Calculated properties

Calculations on CdI2-type hafnium(IV) sulfide with PBE+D3(BJ) yield a mean atomic volume of 22 Å³/atom.
Calculations on Sn₂LaNaO₆ (Amm2) with SevenNet-0 (machine-learned potential) yield a mean atomic volume of 14 Å³/atom.
With DFT-PBEsol, we obtain for ordered Pt₂Ge₀.₇₅Si₀.₂₅ (Pmm2) a mean atomic volume of 15 Å³/atom.
With DFT-PBE, we obtain for VTiO₄ (I4̄m2) (uniaxial strain ε = +1% along [001]) a mean atomic volume of 11 Å³/atom.
Calculations on La2ZnTi3O10 (I-4m2) with DFT-PBE yield a mean atomic volume of 13 Å³/atom.
With DFT-PBEsol, we obtain for Al₂Ga₂GeO₈ (C2/m) a mean atomic volume of 11 Å³/atom.
With SevenNet-l3i5 (machine-learned potential), we obtain for FeMnSr₂O₆ (P4/mmm) a mean atomic volume of 12 Å³/atom.
With DFT-PBE, we obtain for AgMo (Cmmm) (-1% isotropic strain within the (100) plane) a mean atomic volume of 16 Å³/atom.
Calculations on W₂VNb (C2/m) with DFT-PBE yield a mean atomic volume of 16 Å³/atom.
Calculations on B₃N₂Sb (P6̄m2) with rev-vdW-DF2 yield a mean atomic volume of 12 Å³/atom.
When Co (Fm-3m) at ambient pressure is measured, the volume is 11.13 Å³/atom (291 K, diffraction). With PET-OMat-S (machine-learned potential), we obtain for fcc cobalt metal (external pressure of 5 GPa) a mean atomic volume of 10 Å³/atom.
When CuInO2 (R-3m) is measured, the volume is 13.60 Å³/atom (diffraction). Calculations on 2H-CuInO2 (P63/mmc) with PBE+D3 yield a mean atomic volume of 14 Å³/atom.
With DFT-PBEsol, we obtain for V₂NbTa₃N₆ (P321) a mean atomic volume of 11 Å³/atom.
Calculations on NbZrC₂ (P4/mmm) with DFT-PBEsol yield a mean atomic volume of 12 Å³/atom.
In the lab, LiZnPO4 (Cc) shows a volume of 12.02 Å³/atom (diffraction). Calculations on lithium zinc orthophosphate (LiZnPO₄) (I4̄) with PET-OMat-S (machine-learned potential) yield a mean atomic volume of 12 Å³/atom.
With PBE+D3(BJ), we obtain for orthorhombic MgSiN2 (Pna21) (-1.2% biaxial strain in the (010) plane) a mean atomic volume of 10 Å³/atom.